DFT results

formula; symmetry; system; functional; remark; result; observed
YScAlN3; C2/m, monoclinic; +2.4% uniaxial strain along [001], other dimensions held; DFT (PBE); -; "average distance from each atom to its closest neighbor 2.164 Å; distance from yttrium to the closest atom in its first coordination shell 2.323 Å; distance from yttrium to the furthest atom in its first coordination sphere 2.425 Å"; -
HfNbN2; P-6m2, hexagonal; -; r2SCAN meta-GGA; -; "electronic density of states near the Fermi level (within about 0.2 eV) 0.337 states/eV per atom; mean Fermi speed 4.689 10⁵ m/s"; -
Mg3ZnCd2S3Se3; Cm, monoclinic; +1.5% uniaxial strain along [010]; DFT (PBE); -; calculated minimum vertical band gap 1.592 eV; -
ScIrPd; Imma, orthorhombic; -; DFT (PBE); -; "density ρ 11.11 g/cc; average distance from each atom to its closest neighbor 2.761 Å; unit cell dimension a 5.175 Å; b 5.275 Å; c-axis length 7.524 Å; avg. NN distance at the Ir site (6 neighbors) 2.637 Å"; -
MnSb2Se4; C2/m; spins ferromagnetic; rVV10; -; cell volume per atom 26.8 Å³/atom; -
Cr3P; I-42m; -; DFT (PBE); -; formation energy per atom -0.34 eV/atom; Cr3P (I-4): formation enthalpy = -184.2 kJ/mol (powder, 298.15 K, Knudsen effusion and DSC)
NaY2CuS4; Cmcm, orthorhombic; -; r²SCAN+rVV10; -; effective mass of electrons 0.74 m0; -
ordered Zr0.5Ti0.5Br1.5Cl1.5; P31m, trigonal; -0.5% biaxial strain in the (0001) plane; PBE+D3(BJ); -; cell volume per atom 27.1 Å³/atom; -
NbSe2Br2; C2/m, monoclinic; -; PBE+D3(BJ); -; "unit cell dimension a 6.603 Å; b 11.68 Å; c-axis length 7.010 Å; density ρ 5.427 g/cc; average distance from each atom to its closest neighbor 2.543 Å; cell angle beta (conventional cell) 111.6 °"; a = 6.662, b = 11.677, c = 7.083 Å (293 K, X-ray diffraction, on the paper's own axes)
Lu2MnPtO6; P21/c, monoclinic; -; PBE+U; -; magnetization M 0.00 μB per atom; -
ordered In0.6Ga0.4P0.6As0.4; Imm2, orthorhombic; +0.5% biaxial strain in the (001) plane; SevenNet-l3i5 (machine-learned potential); -; cell volume per atom 25.4 Å³/atom; -
Sc2TiBiO6; R3, rhombohedral; +1.6% biaxial strain in the (11-20) plane; DFT (PBEsol); -; magnetization M 0.10 μB per atom; -
PbHgSSe; P3m1, trigonal; -; DFT-LDA; -; calculated bandgap energy 0.44 eV; -
HgZnGaSb2; P2/m, monoclinic; -; DFT (PBE); -; "density ρ 7.193 g/cc; average distance from each atom to its closest neighbor 2.893 Å; unit cell dimension a 4.532 Å; b 4.235 Å; c-axis length 7.266 Å; cell angle beta (conventional cell) 106.5 °"; -
A15 Nb3Sb; -; +2% biaxial strain in the (111) plane, other dimensions held; r2SCAN meta-GGA; -; "electronic density of states near the Fermi level (within about 0.2 eV) 0.554 states/eV per atom; E_strain 17.66 meV per atom; mean biaxial stress (tension positive) 7.315 GPa"; -
KMnP; P4/nmm; +3% biaxial strain in the (001) plane, other dimensions held; DFT (PBE); not the ground state; "average distance from each atom to its closest neighbor 2.639 Å; distance from manganese to the closest atom in its first coordination shell 2.289 Å; distance from manganese to the furthest atom in its first coordination sphere 2.289 Å"; -
PbB2GeO6; R-3, rhombohedral; -1.5% biaxial strain in the (0001) plane; HSE06@PBE; -; calculated minimum vertical band gap 5.867 eV; -
Sn2SiGe3; P3m1, trigonal; +1.5% biaxial strain in the (0001) plane; PET-OMAD-S (machine-learned potential); -; cell volume per atom 26.6 Å³/atom; -
AgInOS; P3m1, trigonal; at 1 GPa; r2SCAN meta-GGA; -; "electronic density of states near the Fermi level (within about 0.2 eV) 0.390 states/eV per atom; mean Fermi speed 2.783 10⁵ m/s"; -
vacancy-ordered double perovskite rubidium hexabromostannate; Fm-3m, cubic; +3% biaxial strain in the (110) plane; DFT-LDA; -; cell volume per atom 31.1 Å³/atom; -
LaPb2TaO6; C2/m, monoclinic; -1.5% biaxial strain in the (001) plane; DFT (PBEsol); -; "unit cell dimension a 9.885 Å; b 5.803 Å; c-axis length 6.253 Å; density ρ 9.116 g/cc; average distance from each atom to its closest neighbor 2.117 Å; distance from oxygen to the closest atom in its first coordination shell 1.971 Å"; -
SnWO5; Pm, monoclinic; +3.6% uniaxial strain along [001]; DFT (PBEsol); -; "unit cell dimension a 3.786 Å; b 3.794 Å; c-axis length 6.976 Å; density ρ 6.473 g/cc; average distance from each atom to its closest neighbor 1.896 Å; distance from oxygen to the closest atom in its first coordination shell 1.791 Å"; -
HfVO4; P-4m2, tetragonal; -; RPBE; -; magnetization M 0.17 μB per atom; -
2H-vanadium diselenide; P63/mmc, hexagonal; on the lattice of TaSe2; PBE+D3(BJ); -; calculated bandgap energy 0.00 eV; -
YPbPI2; P-6m2, hexagonal; at 6 GPa; rVV10; -; cell volume per atom 34.9 Å³/atom; -
FeCo2Pd; C2/m, monoclinic; -; EAM (force field); -; cell volume per atom 12.1 Å³/atom; -
Ga2In3AlN6; Amm2, orthorhombic; on the lattice of Sc2In3AlN6; r2SCAN meta-GGA; -; "average distance from each atom to its closest neighbor 2.132 Å; avg. NN distance at the Ga site (6 neighbors) 2.248 Å"; -
AgCrF4; P2/c; -; PBE+U; -; cell volume per atom 14.9 Å³/atom; -
indium antimonide; -; +2% uniaxial strain along [110]; WC; -; cell volume per atom 34.6 Å³/atom; unstrained InSb (F-43m): volume = 33.85 Å³/atom (diffraction)
SrAl2B2Se7; R32; -; MACE-MPA-0 (machine-learned potential); -; formation energy per atom -0.60 eV/atom; -
MnZn3; Pm-3m; -; SevenNet-l3i5 (machine-learned potential); not the ground state; cell volume per atom 14.0 Å³/atom; volume = 14.38 Å³/atom (diffraction)
Pt3TeS2Se3; -; free-standing 2D crystal, +2% biaxial strain in its plane; MACE-MPA-0 (machine-learned potential); -; "E_strain 8.052 meV per atom; average in-plane stress σ_2D (+ tensile, − compressive) 1.593 N/m"; -